1. orthorhombic TaHfN (space group Pmn2<sub>1</sub>, #31): HSE12s+SOC volume 14.1 Å³/atom
2. Cu2Ga2Se3Te (space group C2): r²SCAN (remark: without LO-TO splitting) top optical phonon 238 cm-1
3. orthorhombic Al<sub>4</sub>InN<sub>5</sub> (space group Imm2, #44), -3% biaxial (001) strain at constant perpendicular cell length: HSE calculated smallest direct gap 3.719 eV; vs observed: Al0.8In0.2N (alloy, P63mc): band gap 4.24 eV (film, along c, 300 K, spectroscopic ellipsometry)
4. monoclinic CdZnBa<sub>4</sub>As<sub>4</sub> (space group Cm, #8): vdW-DF2 (remark: doubtful: this method may have relaxed the cell to another structure than the given one) energy of formation -1.01 eV/atom